First-principles data

Within PBE, AlGa$_{2}$As$_{2}$Sb (space group P3m1) is found to have an a of 4.180 Å and a unit cell dimension c of 10.25 Å.
Within PBEsol, Y substituting for Mg in MgZn2O3 (space group I-4m2) (under -2.4% of biaxial strain in the (001) plane, 1 in 5) is found to have an a of 3.160 Å, a unit cell dimension c of 14.37 Å, a mean distance between the dopant and its 4 nearest neighbours of 2.124 Å and a relative variation of the volume per atom of 2.648 %.
CrCuO$_{2}$ (space group C2/m) was studied in PBEsol, where its a equals 4.931 Å, its cell length b equals 2.959 Å and its unit cell dimension c equals 5.962 Å.
A P-for-Se substitution (site 7 of 7) in ordered W$_{0.5}$Mo$_{0.5}$S$_{0.25}$Se$_{1.75}$ (space group Cm) (substituted fraction x = 1/14) was studied in PBE+D3(BJ), where its a equals 25.55 Å, its cell length b equals 3.265 Å, its unit cell dimension c equals 5.651 Å, its mean distance between the dopant and its 3 nearest neighbours equals 2.400 Å and its relative variation of the volume per atom equals -1.574 %.
Within PBEsol, a Na-for-Sr substitution in InSrAs (space group P3m1) (doped with 25% sodium) is found to have an a of 4.261 Å, a unit cell dimension c of 5.395 Å, a mean distance between the dopant and its 3 nearest neighbours of 3.035 Å and a relative variation of the volume per atom of -2.719 %.
orthorhombic NiTiSi was studied in PBEsol, where its a equals 6.091 Å, its cell length b equals 3.627 Å, its unit cell dimension c equals 6.951 Å, its crystal density equals 5.825 g cm⁻³, its mean distance to the closest neighbouring atom equals 2.375 Å and its minimum distance between any two atoms equals 2.283 Å. In experiments on NiTiSi (Pnma), a = 6.139 Å (powder, Guinier X-ray diffraction, on the paper's own axes).
A Nb-for-Ti substitution in SnNiTi (space group I$\bar{4}$m2) (25% Nb-doped, under +0.75% (001) epitaxial strain) was studied in PBE, where its a equals 4.238 Å, its unit cell dimension c equals 5.944 Å, its mean distance between the dopant and its 4 nearest neighbours equals 2.573 Å and its relative variation of the volume per atom equals 0.388 %.
Within PBEsol, a Sn-for-Ga substitution (site 4 of 4) in ordered Ga$_{0.8}$Al$_{0.2}$P (space group R3m) (doped with 8.33% tin) is found to have an a of 3.882 Å, a unit cell dimension c of 47.28 Å, a mean distance between the dopant and its 4 nearest neighbours of 2.528 Å and a relative variation of the volume per atom of 1.924 %.
Within r²SCAN, P substituting for S (next to 3 Cd and 1 Mg) in MgCdS2 (space group P3m1) (1 in 18) is found to have an a of 4.082 Å, a unit cell dimension c of 6.678 Å, a mean distance between the dopant and its 4 nearest neighbours of 2.517 Å and a relative variation of the volume per atom of 0.212 %.
Within PBE+D3(BJ), WS$_{2}$ (space group P6$_{3}$/mmc) is found to have an a of 3.154 Å, a unit cell dimension c of 12.13 Å, a crystal density of 7.882 g cm⁻³, a mean distance to the closest neighbouring atom of 2.407 Å and a mean spacing of neighbouring layers of 6.065 Å. When it is measured, a = 3.18 Å (tungstenite) and the density is 7.5 g/cm³ (C7).
ordered As$_{2}$S$_{1.5}$Se$_{1.5}$ (space group Cm) was studied in PBE+D3(BJ), where its a equals 13.06 Å, its cell length b equals 3.663 Å, its unit cell dimension c equals 9.110 Å, its crystal density equals 4.849 g cm⁻³, its mean distance to the closest neighbouring atom equals 2.454 Å and its conventional unit cell angle β equals 95.90 °. Experimentally, As2S1.5Se1.5 (amorphous) has a density of 3.92 g/cm³.
An atomically thin sheet of SnSb$_{2}$Te$_{4}$ was studied in PBE, where its a equals 4.375 Å, its mean distance to the closest neighbouring atom equals 3.088 Å, its thickness between the outermost atoms equals 11.14 Å and its average distance between Sn and its 6 nearest neighbours equals 3.176 Å.
Ga$_{3}$TlGe$_{4}$Te$_{4}$ (space group Cm) was studied in PBE+D3(BJ), where its a equals 23.45 Å, its cell length b equals 4.121 Å, its unit cell dimension c equals 7.131 Å, its crystal density equals 5.880 g cm⁻³, its mean distance to the closest neighbouring atom equals 2.549 Å and its conventional unit cell angle β equals 95.47 °.
P substituting for Te (site 1 of 2) in Mo2S3Te (space group P1) (1 in 4) was studied in PBE+D3(BJ), where its a equals 3.217 Å, its cell length b equals 5.557 Å, its unit cell dimension c equals 12.74 Å, its mean distance between the dopant and its 3 nearest neighbours equals 2.427 Å and its relative variation of the volume per atom equals -3.059 %.
Within PBE, an Au-for-Ag substitution (next to 9 Ag and 3 In) in InAg$_{3}$ (space group P$\bar{6}$m2) (doped with 8.33% gold) is found to have an a of 3.078 Å, a unit cell dimension c of 9.462 Å, a mean distance between the dopant and its 12 nearest neighbours of 3.014 Å and a relative variation of the volume per atom of -0.361 %.
Within LDA, Ti$_{4}$CN$_{3}$ (space group Pmmm) is found to have an a of 2.972 Å, a cell length b of 4.186 Å and a unit cell dimension c of 5.947 Å.
Within PBEsol, an In-for-Pd substitution in AuPd (space group R$\bar{3}$m) (in-plane biaxial strain of +0.8%, (0001) orientation (pseudocubic {111}), 1-in-16 substitution) is found to have an a of 2.840 Å, a unit cell dimension c of 13.67 Å, a mean distance between the dopant and its 12 nearest neighbours of 2.843 Å and a relative variation of the volume per atom of 0.478 %.
ordered Ge$_{0.6}$Si$_{0.4}$ (space group Cm) was studied in PBEsol, where its a equals 6.838 Å, its cell length b equals 3.950 Å and its unit cell dimension c equals 16.25 Å.
Br substituting for S (next to 3 Mg and 3 Sn) in Mg2SnS3 (space group P-3m1) (1 in 27) was studied in PBEsol, where its a equals 3.770 Å, its unit cell dimension c equals 9.673 Å, its mean distance between the dopant and its 6 nearest neighbours equals 2.924 Å and its relative variation of the volume per atom equals 0.947 %.
A N-for-O substitution (site 2 of 10) in VNbTa$_{2}$O$_{10}$ (space group Pm) (doped with 10% nitrogen) was studied in r²SCAN, where its a equals 3.898 Å, its cell length b equals 3.818 Å, its unit cell dimension c equals 12.79 Å, its mean distance between the dopant and its 2 nearest neighbours equals 2.011 Å and its relative variation of the volume per atom equals 1.104 %.
Mo substituting for Co in ZrCo2 (space group Fd-3m) (6.25% Mo) was studied in PBEsol, where its a equals 6.862 Å, its mean distance between the dopant and its 6 nearest neighbours equals 2.435 Å and its relative variation of the volume per atom equals 2.375 %.
Within PBE, Cd substituting for Ga in GaSc2N3 (space group P-3m1) (1 in 4) is found to have an a of 3.197 Å, a unit cell dimension c of 7.647 Å, a mean distance between the dopant and its 6 nearest neighbours of 2.320 Å and a relative variation of the volume per atom of 3.054 %.
Within PBEsol, CuCdO$_{2}$ (space group P3m1) is found to have an a of 3.334 Å and a unit cell dimension c of 11.19 Å.
CoMnLi$_{2}$As$_{2}$ (space group P$\bar{4}$m2) was studied in PBE (remark: doubtful), where its a equals 3.808 Å and its unit cell dimension c equals 6.226 Å.
Within r²SCAN, a Sn-for-Si substitution (site 2 of 2) in Ti$_{3}$TaSi$_{4}$ (space group Pmmm) (doped with 25% tin) is found to have an a of 3.664 Å, a cell length b of 4.560 Å, a unit cell dimension c of 7.713 Å, a mean distance between the dopant and its 12 nearest neighbours of 2.915 Å and a relative variation of the volume per atom of 8.920 %.
Within r²SCAN, a Li-for-Mg substitution (site 2 of 2) in ordered Mg$_{0.4}$Zn$_{0.6}$S (space group R3m) (substituted fraction x = 1/8) is found to have an a of 3.866 Å, a unit cell dimension c of 47.84 Å, a mean distance between the dopant and its 4 nearest neighbours of 2.377 Å and a relative variation of the volume per atom of -0.721 %.
Within PBEsol, an Au-for-Co substitution (site 1 of 4) in Ni$_{5}$Co$_{4}$Fe$_{3}$ (space group Pmm2) (doped with 12.5% gold) is found to have an a of 3.526 Å, a cell length b of 3.515 Å, a unit cell dimension c of 10.54 Å, a mean distance between the dopant and its 12 nearest neighbours of 2.545 Å and a relative variation of the volume per atom of 2.951 %.
Within r²SCAN, ordered Ge$_{0.875}$Si$_{0.125}$ (space group P3m1) is found to have an a of 3.980 Å and a unit cell dimension c of 13.07 Å.
Within r2SCAN+D3(BJ), a Pb-for-Sb substitution in rhombohedral SbI$_{3}$ (space group R$\bar{3}$) (substituted fraction x = 1/8) is found to have an a of 7.447 Å, a unit cell dimension c of 20.82 Å, a mean distance between the dopant and its 6 nearest neighbours of 3.183 Å and a relative variation of the volume per atom of 0.013 %.
ZnSiO$_{3}$ (space group Cm) was studied in PBEsol, where its a equals 11.96 Å, its cell length b equals 2.805 Å and its unit cell dimension c equals 6.196 Å.
Within r²SCAN, CuBa$_{2}$HgO$_{4}$ (space group P4/mmm) is found to have an a of 3.881 Å and a unit cell dimension c of 9.661 Å. Measurements on it find a = 3.883 Å (Hg-1201).
Within PBE, W$_{4}$Ti (space group R$\bar{3}$m) is found to have an a of 4.483 Å, a unit cell dimension c of 13.82 Å, a crystal density of 16.22 g cm⁻³, a mean distance to the closest neighbouring atom of 2.731 Å and a minimum distance between any two atoms of 2.726 Å.